Simulation summary

According to DFT-LDA, Ba$_3$ThSe$_7$ (Imm2) has a formation enthalpy of -1.68 eV/atom.

According to r²SCAN+D4, D03 GaFe$_3$ (No. 225) has a formation enthalpy of -0.07 eV/atom.

At the HSEsol level, CdYb$_2$S$_4$ thiospinel shows a formation enthalpy of -1.67 eV/atom.

According to DFT (PBEsol), terbium iron garnet (Tb$_3$Fe$_5$O$_{12}$) has a formation enthalpy of -2.21 eV/atom.

At the DFT (PBEsol) level, elpasolite cesium sodium bismuth chloride shows a formation enthalpy of -1.66 eV/atom.

According to r²SCAN+rVV10, CdBiO$_2$Cl (No. 11) has a formation enthalpy of -1.44 eV/atom.

According to r²SCAN0, InNaTe$_2$ (No. 140) has a formation enthalpy of -0.83 eV/atom.

At the r²SCAN+D3 level, geversite (platinum diantimonide) shows a formation enthalpy of -0.54 eV/atom. As measured, it has a formation enthalpy of -161 kJ/mol (at 298 K, by direct synthesis calorimetry).

At the DFT-LDA level, titanium tetrachloride (No. 14) shows a formation enthalpy of -1.74 eV/atom.

According to optB86b-vdW, GaZrPd$_2$ (No. 225) has a formation enthalpy of -0.74 eV/atom.

According to r2SCAN meta-GGA, aluminum arsenide has a formation enthalpy of -0.63 eV/atom. Measurements on it find a formation enthalpy of -29 kcal/mol, or -0.629 eV/atom.

At the vdW-DF2 level, orthorhombic α-copper(I) thiocyanate shows a formation enthalpy of 0.07 eV/atom.